Computed values

PBEsol predicts that Sb incorporated on the Ge sublattice in Ca1 Ge1 Si1 (R3m) (25% Sb doping) has a mean density of states in a window of roughly ±0.4 eV centred on EF of 0.338 states/eV per atom.

PBEsol gives As2 Ga3 P1 (Pmn2₁) a formation energy per atom of -0.34 eV atom⁻¹.

PBEsol+D3(BJ) gives Al4 As6 Ga1 In1 (C222) an average volume per atom of 23.1 Å^3/atom.

MACE-MPA-0 (machine-learned potential) gives Hf1 Mg1 O3 (R-3) a G_VRH of 73.58 GPa, a polycrystalline Young's modulus (Hill) of 188.5 GPa, a single-crystal elastic constant C11 of 276.0 GPa, a single-crystal elastic constant C12 of 114.4 GPa, a single-crystal elastic constant C13 of 76.82 GPa and a single-crystal elastic constant C33 of 218.5 GPa.

MACE-MPA-0 (machine-learned potential) predicts that the (001) face of orthorhombic NiGe (Pnma) (5.7 Å thick film) has a specific surface energy of 1.21 J/m^2.

LDA gives the (10-10) face of hcp Ru (9.3 Å thick film) a calculated band gap Eg of 0.00 eV. In the lab, bulk Ru (P63/mmc) shows a band gap of 0 eV (a metal, no gap).

PBE+D3(BJ) gives a neutral S vacancy in ordered Cd₀.₅Hg₀.₅S₀.₅Te₀.₅ (R3m) (28-atom cell, μi = μi(pure element)) (remark: doubtful: it includes the strain energy of another functional's geometry) a ΔEf of 2.14 eV.

optB88-vdW gives the (110) face of ordered Sc₀.₆Al₀.₄N (I4/mmm) (6.5 Å thick film) a conduction band minimum below the vacuum level of 2.60 eV.

MACE-MPA-0 (machine-learned potential) predicts that cryolite-type Na₃ScCl₆ has an average volume per atom of 24.6 Å^3/atom.

rev-vdW-DF2 predicts that a 2D slab of O2 Pb1 Sn1 (P4mm) (2 monolayers) (remark: doubtful) has a conduction band minimum below the vacuum level of 4.52 eV.

r²SCAN gives the (111) face of L12 Ni₃Pd (4.2 Å thick film) a magnetic moment of 0.66 μB/atom.

WC gives the (0001) face of alpha-Co (14.1 Å thick film) (remark: doubtful: it includes the strain energy of another functional's geometry) a specific surface energy of 2.48 J/m^2. Experimentally, Co (β (HCP), P63/mmc) has a mean surface energy of 2.1 J/m².